Simulation summary

rhombohedral VWMnCo₉ [R3m] | r²SCAN | magnetisation 1.11 T | spin polarisation at Fermi level -53 %
La3CoO6 [Cmc21] | r2SCAN+U | magnetisation 0.29 T
tetragonal BaVNiP₂ [I-4m2] | r²SCAN | magnetisation 0.12 T | spin polarisation at Fermi level 52 %
cubic La₄Mn₆O₁₉ [I23] | r2SCAN+U | magnetisation 0.55 T | spin polarisation at Fermi level 100 %
monoclinic Pb₂PuCl₈ [C2/m] | r2SCAN+rVV10 | magnetisation 0.15 T
trigonal Rb₃Cu₂FeCl₉ [P-3m1] | r2SCAN+U | magnetisation 0.13 T | spin polarisation at Fermi level 100 %
orthorhombic FeTa₄Se₄ [Pbam] | r2SCAN+rVV10 | magnetisation 0.044 T | spin polarisation at Fermi level 43 %
rhombohedral Mn₄Cr₃Se₈ [R-3m] | r²SCAN | magnetisation 0.36 T | spin polarisation at Fermi level 93 %
orthorhombic KGdTe₂O₈ [Cmcm] | r²SCAN | magnetisation 0.51 T
monoclinic La₃Y₂Pd₂ [C2/m] | r²SCAN | magnetisation 0.026 T | spin polarisation at Fermi level 0.0 %
CrHfTiO6 [P42nm] | r2SCAN+U | magnetisation 0.24 T
trigonal InPuSnBr₆ [P-31c] | r2SCAN+rVV10 | magnetisation 0.18 T
tetragonal V₄WFe₅ [P4/mmm] | r²SCAN | magnetisation 0.50 T | spin polarisation at Fermi level 34 %
Cs2NaPuBr6 [Fm-3m] | r2SCAN+U | magnetisation 0.15 T
monoclinic Cs₃PuCl₇ [Cm] | r2SCAN+U | magnetisation 0.11 T
monoclinic Cs₂RuF₈ [C2/m] | r²SCAN | magnetisation 0.19 T
hexagonal Y₂Al [P6₃/mmc] | r²SCAN | magnetisation 0.11 T | spin polarisation at Fermi level 54 %
triclinic K₂HgAcF₈ [P-1] | r²SCAN | magnetisation 0.056 T
monoclinic NpO₂(IO₃)₂ [P2₁/c] | r2SCAN+rVV10 | magnetisation 0.068 T
ZnMn3(P2O7)2 [P21/c] | r2SCAN+U | magnetisation 0.23 T
cubic BaSr₃Pd [Pm-3m] | r²SCAN | magnetisation 0.018 T | spin polarisation at Fermi level -34 %
monoclinic K₂NiNp₃O₁₂ [C2/m] | r²SCAN | magnetisation 0.11 T
monoclinic Mn₂Fe₃ [C2/c] | r²SCAN | magnetisation 2.78 T | spin polarisation at Fermi level -47 %
tetragonal MgNi₁₅Sn₄ [P4/mmm] | r²SCAN | magnetisation 0.11 T | spin polarisation at Fermi level -63 %
TlMnVBr6 [C2] | r2SCAN+U+rVV10 | magnetisation 0.29 T
cubic MnCoRhSb [F-43m] | r²SCAN | magnetisation 1.19 T | spin polarisation at Fermi level 100 % [lab value: MnCoRhSb (alloy, F-43m): saturation moment per atom 1.375 μB (5 K, SQUID magnetometry)]
triclinic Cs₃Mo₄O₄(PO₄)₃ [P1] | r2SCAN+U | magnetisation 0.091 T
rhombohedral KAmSe₂ [R-3m] | r2SCAN+rVV10 | magnetisation 0.58 T | spin polarisation at Fermi level 100 %
monoclinic RbTlPuCl₆ [Cc] | r2SCAN+U | magnetisation 0.17 T
NpPuO5 [C2/c] | r²SCAN | magnetisation 0.52 T
BaSrGa2 [Amm2] | r²SCAN | magnetisation 0.034 T | spin polarisation at Fermi level -8 %
monoclinic Mn₂FeSe₄ [C2/m] | r²SCAN | magnetisation 0.33 T | spin polarisation at Fermi level 100 %